{"compound": "ordered NiGe₀.₅Si₀.₅", "system": "(100) film, about 9 Å thick, with V for the outermost Ge", "method": "DFT-r2SCAN", "work function [eV]": 4.06}
{"compound": "Pd", "system": "(111) facet, 8.9 Å film", "experimental value": "work function = 5.68 eV (single crystal, (111) face, photoelectron threshold yield in ultrahigh vacuum)", "method": "DFT-PBEsol", "work function [eV]": 5.44}
{"compound": "tetragonal WSi₂", "experimental value": "a = 3.211, c = 7.868 Å (C11)", "method": "DFT-PBEsol", "a [Å]": 3.205, "lattice constant c [Å]": 7.828}
{"compound": "ordered AgTaS₁.₅Te₁.₅", "space_group": "#38", "method": "PET-OMAD-S (machine-learned potential)", "ΔEf [eV per atom]": -0.42}
{"compound": "natisite-type Li₂TiSiO₅", "system": "Bi_Ti, 1 in 4", "method": "DFT-PBEsol", "a [Å]": 6.519, "lattice constant c [Å]": 4.465, "average distance from the dopant site to its nearest neighbor [Å]": 2.063, "relative change in volume per atom [%]": 4.480}
{"compound": "ordered In₀.₅Al₀.₅N", "space_group": "#8", "method": "PBE+D3(BJ)", "CBM effective mass [mₑ]": 0.17}
{"compound": "Li₉Bi₂Sb", "space_group": "#71", "method": "DFT-PBEsol", "bulk modulus B [GPa]": 31}
{"compound": "CaAgP", "space_group": "#189", "system": "neutral Caᵢ, 27-atom cell", "method": "DFT-PBEsol", "remark": "doubtful", "calculated largest spacing between adjacent energy levels near the Fermi level [eV]": 0.322}
{"compound": "Co", "space_group": "#225", "system": "(111) facet, 4.0 Å film", "experimental value": "Co (Fm-3m): mean surface energy = 2.282 J/m² (high temperature, near melting point)", "method": "DFT-PBEsol", "surface formation energy [J/m^2]": 2.42}
{"compound": "TiN", "system": "titanium-site vanadium, 1 in 16", "method": "PET-MAD-S 1.6 (machine-learned potential)", "ΔE_sub [eV]": 1.49}
{"compound": "Rb₂ZnNiCl₆", "space_group": "#147", "system": "neutral V_Cl, 30-atom cell", "method": "DFT-HSE06", "remark": "doubtful", "calculated largest spacing between adjacent energy levels near the Fermi level [eV]": 1.401}
{"compound": "ordered Cd₀.₆₂₅Hg₀.₁₂₅Zn₀.₂₅Se", "space_group": "#156", "system": "Sb_Cd (site 5 of 5), 6.67% Sb", "method": "DFT-PBE", "a [Å]": 4.326, "lattice constant c [Å]": 28.46, "average distance from the dopant site to its 4 nearest neighbors [Å]": 2.820, "relative change in volume per atom [%]": 1.559}